SrCeI4 (C2/c): theory against experiment

Volume. Experiment gives 38.24 Å³/atom (diffraction). Calculations give 37.12 Å³/atom with DFT (PBEsol), 40.49 Å³/atom with CHGNet 0.3.0 (machine-learned potential), 40.1 Å³/atom with r²SCAN+U and 40.11 Å³/atom with r2SCAN meta-GGA.